First-principles data

Formula & Space group & System & measured & Theory & Remark & Result \\
\hline
RbAgSe & F-43m & - & - & DFT (PBE) & - & volume 32 Å³/atom \\
CsCl-type CsBr & Pm-3m & at 3 GPa & CsBr (CsCl type, Pm-3m) at ambient pressure: band gap 7.3 eV (mostly low-temperature values) & GW (G₀W₀@LDA) & - & calculated band gap 6.9 eV \\
Al2NP & P3m1 & - & - & RPBE+D3 & without LO-TO splitting & highest zone-center phonon 640 cm-1 \\
Cd2Zn5O7 & R3m & at the lattice parameters of Mg2Zn5O7 & - & DFT (PBE) & - & mean distance to the nearest neighbour 1.960 Å; mean distance from the Cd site to its 4 nearest neighbours 2.130 Å \\
ordered Ga0.625Al0.375Se & P3m1 & +2% biaxial strain in (0001), no Poisson relaxation & - & PBE+D3(BJ) & - & electron effective mass 0.13 m_e \\
Ga3PAs2 & Cm & - & - & DFT (PBE) & - & electron effective mass 0.04 m_e \\
LaFe3B4O12 & R32 & -0.75% biaxial strain in the (0001) plane & - & DFT (PBEsol) & not the ground state; doubtful & hole mass (harmonic mean over directions) 3.234 m_e \\
Li6PbO5 & I4mm & - & - & DFT (PBE) & - & density 4.427 g/cm³; mean distance to the nearest neighbour 1.972 Å; lattice constant a 7.030 Å; lattice constant c 4.992 Å; mean distance from the Li site to its first shell of neighbours 2.131 Å \\
CaMnSO2 & P4/mmm & at 2 GPa & - & revTPSS & - & magnetic moment 0.0 μB/atom \\
hexagonal close-packed zirconium & - & - & density 6.5 g/cm³ (α), a = 3.231, c = 5.148 Å (α, hcp, 298 K) & r2SCAN meta-GGA & - & density 6.442 g/cm³; mean distance to the nearest neighbour 3.186 Å; lattice constant a 3.247 Å; lattice constant c 5.152 Å; mean distance from the Zr site to its 12 nearest neighbours 3.216 Å \\
ordered Sn0.5Ge0.5Te & - & 2D form & - & HSEsol & - & calculated band gap 1.0 eV \\
Zr2HfO6 & P-3m1 & P = 7.5 GPa & - & DFT (PBE) & - & volume 11 Å³/atom \\
greenockite (cadmium monosulfide) & - & P = 2 GPa & CdS (P63mc) at ambient pressure: volume 25.12 Å³/atom (diffraction) & Stillinger-Weber (force field) & - & volume 24 Å³/atom \\
PdCrO2 & C2/m & uniaxial [010] strain of +3% & PdCrO2 (R-3m): ordered moment 2.2 μB (for Cr, at 2 K, by neutron diffraction, on a single crystal) & WC & - & density of states within about 0.4 eV of the Fermi level 0.270 states/eV per atom; largest spin moment on one atom 2.271 μB \\
I-aurous bromide & I4_1/amd & biaxially strained by +2% in the (110) plane & unstrained AuBr (I41/amd): a = 6.94, c = 9.252 Å (diffraction); unstrained AuBr (tetragonal): density 8.2 g/cm³ (298 K) & PBE+D3(BJ) & - & lattice constant a 6.986 Å; lattice constant c 9.254 Å; density 8.155 g/cm³; mean distance to the nearest neighbour 2.436 Å; shortest distance from Br to its first shell of neighbours 2.436 Å; longest distance from Br to its first shell of neighbours 2.436 Å \\
InAl2N3 & P63mc & - & - & DFT (PBEsol) & - & lattice constant a 3.240 Å; lattice constant c 15.92 Å; density 4.838 g/cm³; mean distance to the nearest neighbour 1.924 Å; shortest distance from N to its first shell of neighbours 1.870 Å; longest distance from N to its first shell of neighbours 2.183 Å \\
Ge3Si & R-3m & +3% biaxial strain in the (0001) plane & - & SevenNet-0 (machine-learned potential) & - & volume 23 Å³/atom \\
ZrGeO4 & Pmn21 & -1.5% biaxial strain in the (100) plane & - & revPBE & - & electron effective mass 0.43 m_e \\
HgZnSe2 & R3m & - & - & Stillinger-Weber (force field) & - & shear modulus (Hill average) 22.46 GPa; Young's modulus (Hill average) 59.78 GPa; elastic constant C11 100.6 GPa; elastic constant C12 46.99 GPa; elastic constant C13 38.58 GPa; elastic constant C33 84.54 GPa \\
LaGaO3 & Imma & - & LaGaO3 (Pnma): bulk modulus 172 GPa (isothermal equation of state from diffraction to 2.2 GPa) & DFT (PBEsol) & - & bulk modulus 179 GPa \\
BaEuV2O6 & P4/mmm & - & - & PET-OMat-S (machine-learned potential) & - & bulk modulus 157 GPa \\
Cu2Cr2PAs & P4mm & - & - & DFT-LDA & - & density of states within about 0.2 eV of the Fermi level 0.474 states/eV per atom; spin polarisation near the Fermi level 2.47 %; largest spin moment on one atom 2.827 μB \\
MnFePt2 & Pmmm & - & - & r2SCAN meta-GGA & not the ground state & magnetic moment 2.0 μB/atom \\
GdScTe2 & R-3m & uniaxial [1-100] strain of +0.8% & - & DFT (PBEsol) & - & volume 27 Å³/atom \\